With r2SCAN+rVV10, we obtain for KLaP2Se6 [No. 4] an average volume per atom of 27.2 A^3/atom.
With r²SCAN, we obtain for Na2PdC2 [P-3m1] a ΔHf of -0.04 eV/atom.
With r²SCAN, we obtain for lithium monoboride (LiB) [No. 166] a ρ of 1.65 g/cc, an energy above the lowest-energy combination of other phases of 277 meV atom⁻¹, a cohesion energy of 3.84 eV/atom and a N(EF) of 0.16 per eV per atom.
Calculations on Sr2MnTiO6 [Fm-3m] with r²SCAN yield a magnetization M of 0.00 μB/atom.
Calculations on ErScIr4Si4 [No. 51] with GGA-PBE (remark: 4f moments left out) yield a magnetization M of 0.00 μB/atom.
Calculations on PbEuO2Cl [No. 63] with r2SCAN+rVV10 yield a site magnetic moment (max.) of 6.06 μB, a volume magnetization μ0M of 0.75 T, an unsigned degree of spin polarisation at EF of 100 % and a min(E_non-FM) − EFM of 6 meV per magnetic atom.
In experiments on BeGeN2 (Pmc21), the band gap is 4.9 eV (powder, diffuse reflectance). Calculations on BeGeN2 [No. 33] (start: r²SCAN) with G0W0 from r2SCAN yield a smallest direct quasiparticle gap from G0W0 on top of r2SCAN of 5.53 eV and an offset of the smallest direct gap above the band gap in G0W0 starting from r2SCAN of 0.00 eV.
Calculations on Li2Mn4CdAs4 [No. 25] with r²SCAN yield an average volume per atom of 20.6 A^3/atom.
With GGA-PBE, we obtain for filled skutterudite LaOs4P12 [Im-3] a ΔHf of -0.64 eV/atom.
With r2SCAN+U, we obtain for FeRh2O6 [No. 136] (element: Li) a mean binding energy of lithium in the interstices of 2.98 eV/atom, an average lithium insertion voltage of 2.98 V, a volumetric strain ΔV/V0 due to filling with Li of 11.1 %, a number of Li atoms inserted per formula unit of 2 and an energy above competing phases after full Li insertion of 85 meV atom⁻¹.
Calculations on hexagonal GdCu5 with r²SCAN yield a compression modulus of 121 GPa.
With HSE06+D3, we obtain for CONBr [No. 36] a ΔHf of -0.03 eV/atom.